Computed values

Calculations on GeBi2Sb2I2 in No. 166 with vdW-DF-cx (remark: doubtful: the gap is so narrow that the bands may be inverted) yield a hole effective mass (harmonic mean over directions) of 0.040 m0.

With GW (G0W0 from PBE), we obtain for zinc-blende HfC (remark: doubtful: the step to a band edge, which was taken from another method's bands, may not hold here) a computed band-gap energy of 0.50 eV.

Calculations on TiTaC2 in No. 186 with DFT (PBEsol) yield a density of electronic states g(E) within roughly 0.2 eV on either side of the Fermi level of 0.445 states/eV per atom.

Calculations on Si2GeO6 in C2 with DFT (PBE) (remark: without LO-TO splitting) yield a highest optical phonon frequency at Γ of 1084 1/cm.

With WC, we obtain for EuAl4 in No. 139 a largest local spin magnetic moment μ_spin of 6.736 Bohr magnetons.

With DFT (PBEsol), we obtain for K2ClBr in No. 166 (+0.5% equibiaxial strain in (0001)) a hole effective mass (harmonic mean over directions) of 1.641 m0, a strain-induced change in total energy of 0.085 meV atom⁻¹ and an avg. in-plane stress (+ = tension) of 0.115 GPa.

With DFT (PBE), we obtain for W6ZnSiS6 in P-6 a density of electronic states g(E) within roughly 0.4 eV on either side of the Fermi level of 0.311 states/eV per atom.

Calculations on Ta3Cr3Ga2 in No. 25 with PET-OMat-S (machine-learned potential) yield a lowest zone-centre optic mode frequency (negative when imaginary) of 88.62 1/cm.

Calculations on Cs3CoBr5 in I4/mcm (+2% biaxial strain in the (001) plane, other dimensions held) with DFT-LDA yield a largest local spin magnetic moment μ_spin of 2.400 Bohr magnetons, a strain-induced change in total energy of 2.861 meV atom⁻¹ and an avg. in-plane stress (+ = tension) of 0.623 GPa.

Calculations on Ge3Sn in No. 225 with DFT (PBEsol) yield a V/N of 20.2 Å³ per atom.

Calculations on CoCu2Al2 in R3m (+2% biaxial strain in the (0001) plane) with DFT (PBE) yield a V/N of 13.5 Å³ per atom.

Calculations on NbMoO5 in No. 38 (-2.25% equibiaxial strain in (001), other strain components zero) with DFT (PBEsol) yield a density of electronic states g(E) within roughly 0.2 eV on either side of the Fermi level of 0.320 states/eV per atom, a spin polarisation near the Fermi level of -3.51 %, a strain-induced change in total energy of 24.56 meV atom⁻¹ and an avg. in-plane stress (+ = tension) of -13.14 GPa.

Calculations on OsCo in Pm-3m with PET-OMat-S (machine-learned potential) yield a formation enthalpy of 0.38 eV per atom.

With MACE-MPA-0 (machine-learned potential), we obtain for Al3In in No. 221 (+0.75% equibiaxial strain in (111)) (remark: without LO-TO splitting) a highest optical phonon frequency at Γ of 219 1/cm.

With MACE-MPA-0 (machine-learned potential), we obtain for In2CS in No. 156 (+1% equibiaxial strain in (0001)) a V/N of 21.3 Å³ per atom.

With DFT (PBE), we obtain for Li3SbNi2O6 in No. 15 (+1.5% equibiaxial strain in (100)) a largest local spin magnetic moment μ_spin of 1.535 Bohr magnetons, a strain-induced change in total energy of 3.437 meV atom⁻¹ and an avg. in-plane stress (+ = tension) of 3.979 GPa. As measured, Li3SbNi2O6 (C2/m) has an ordered moment of 1.62 μB (for Ni, at a low temperature, by neutron diffraction, on a powder).

Calculations on cubic PbZrO3 in No. 221 with BLYP (remark: without LO-TO splitting) yield a highest optical phonon frequency at Γ of 502 1/cm.

With SevenNet-l3i5+D3(BJ) (machine-learned potential), we obtain for SiI3 in C2/m a V/N of 40.4 Å³ per atom. In experiments on SiI3 (R-3), the volume is 40.90 Å³/atom (173 K, diffraction).

With DFT (PBE), we obtain for ZrSiC2 in No. 156 a computed band-gap energy of 0.77 eV.

With SCAN, we obtain for MgCuSn in No. 216 a formation enthalpy of -0.26 eV per atom.

With DFT (PBE), we obtain for Ir2ZnC2 in I4/mmm a density of electronic states g(E) within roughly 0.2 eV on either side of the Fermi level of 0.235 states/eV per atom.

Calculations on TaMo2CN2 in Cm with PET-OMat-S (machine-learned potential) yield a formation enthalpy of -0.59 eV per atom.

Calculations on Tl2As2TiS6 in No. 147 with PET-MAD-S 1.6 (machine-learned potential) yield a lowest zone-centre optic mode frequency (negative when imaginary) of 35.63 1/cm.

With DFT-LDA, we obtain for NaH in No. 225 (uniaxial [001] strain of +2.4%, laterally clamped) an effective mass of electrons of 0.45 m0.

With r2SCAN meta-GGA, we obtain for MgZnO2 in Cmmm (-0.8% biaxial strain in the (001) plane) a lowest zone-centre optic mode frequency (negative when imaginary) of 64.41 1/cm.

Calculations on SbTaO4 in No. 65 with r2SCAN meta-GGA (remark: doubtful: it includes the strain energy of another functional's geometry) yield a formation enthalpy of -2.15 eV per atom.

With r2SCAN meta-GGA, we obtain for marcasite-type RuAs2 a formation enthalpy of -0.46 eV per atom.

Calculations on SnGe2SiO8 in No. 12 with r2SCAN+D3(BJ) yield an effective mass of electrons of 0.30 m0.

With HSE06@PBE, we obtain for Ga2AlP3 in No. 119 a computed min. direct gap of 2.517 eV.

With WC, we obtain for WS3 in No. 191 a V/N of 27.2 Å³ per atom.

With DFT (PBEsol), we obtain for SiP2O7 in No. 176 (+1% equibiaxial strain in (0001)) a computed min. direct gap of 5.920 eV.

Calculations on K2AuAs in No. 63 (-2% equibiaxial strain in (001)) with DFT (PBE) yield an effective mass of electrons of 0.30 m0.